1. BaNbO4Sr in I4mm: MACE-MPA-0 (machine-learned potential) incompressibility 99 GPa
2. cubic Sr2Si in Fm-3m: BLYP+D3(BJ) incompressibility 31 GPa
3. Co3IrSi4 in R3: MACE-MPA-0 (machine-learned potential) incompressibility 252 GPa
4. willemite-II N4Si3: rev-vdW-DF2 incompressibility 247 GPa [expt.: N4Si3 (P63/m): bulk modulus = 270 GPa (equation of state)]
5. GeO6TiZn2 in R3: MACE-MPA-0+D3(BJ) (machine-learned potential) incompressibility 171 GPa
6. AsBiNa6 in P4/mmm: MACE-MPA-0 (machine-learned potential) incompressibility 21 GPa
7. InGa3Se4 in P3m1: SevenNet-0+D3(BJ) (machine-learned potential) incompressibility 31 GPa
8. Pt in Fm-3m: r2SCAN incompressibility 264 GPa [expt.: bulk modulus = 277 GPa (isothermal)]
9. Be2TaVGa2 in P-6m2: MACE-MPA-0 (machine-learned potential) incompressibility 159 GPa
10. cubic perovskite CdCsF3: SevenNet-0 (machine-learned potential) incompressibility 54 GPa [expt.: bulk modulus = 63.31 GPa (cubic perovskite, 298 K, adiabatic, from single-crystal elastic constants, ultrasonic pulse)]
11. GeI3K in Pm-3m: LDA incompressibility 24 GPa
12. HfSnPtSe6 in P3m1: SevenNet-0+D3(BJ) (machine-learned potential) incompressibility 34 GPa